DFT results

tetragonal CaHfO2S (space group P4/mmm), under 6 GPa pressure by GGA-PBE → cell volume per atom 16 Å3/atom
Zr4HfN5 (space group R-3m) by r²SCAN → cell volume per atom 12 Å3/atom
tetragonal Y4AlN5 (space group I4/mmm) by SevenNet-0 (machine-learned potential) → cell volume per atom 14 Å3/atom
monoclinic AuAg2Cu2In7 (space group P2), -1% equibiaxial strain in (001) by GGA-PBEsol → cell volume per atom 20 Å3/atom
rhombohedral ZnZrH6 (space group R-3m) by PET-OMAD-S (machine-learned potential) → cell volume per atom 7 Å3/atom
orthorhombic ordered PbS0.25Se0.75 (space group Pmm2) by rev-vdW-DF2 → cell volume per atom 29 Å3/atom
rhombohedral InGa4Al3Sb8 (space group R3m) by GGA-PBEsol → cell volume per atom 30 Å3/atom
tetragonal Bi (space group P4/nmm) by CHGNet 0.3.0 (machine-learned potential) (remark: doubtful) → cell volume per atom 35 Å3/atom [expt.: Bi (R-3m): volume = 35.38 Å³/atom (diffraction)]
vacancy-ordered double perovskite Cs2SnCl6 (space group Fm-3m), -3% biaxial strain in the (110) plane by PET-OMAD-S (machine-learned potential) → cell volume per atom 30 Å3/atom [expt.: unstrained Cs2SnCl6 (Fm-3m): volume = 30.77 Å³/atom (diffraction)]
Ru2N (space group R-3m) by PET-OMAD-S (machine-learned potential) → cell volume per atom 11 Å3/atom
rhombohedral HPTe3 (space group R-3) by vdW-DF-cx → cell volume per atom 23 Å3/atom
LaYPt4Ga4 (space group P4mm), +2% biaxial strain in the (001) plane by r²SCAN → cell volume per atom 19 Å3/atom
monoclinic Ba2Sr2Sn3Si5 (space group Cm) by GGA-PBE → cell volume per atom 29 Å3/atom
monoclinic Nb6AsP5 (space group Cm), +1% uniaxial deformation along [001] by GGA-PBE → cell volume per atom 16 Å3/atom
rhombohedral LiPO2 (space group R-3m) by MACE-MPA-0 (machine-learned potential) → cell volume per atom 10 Å3/atom
monoclinic CdSnSi2O7 (space group C2) by PBE+D3(BJ) → cell volume per atom 12 Å3/atom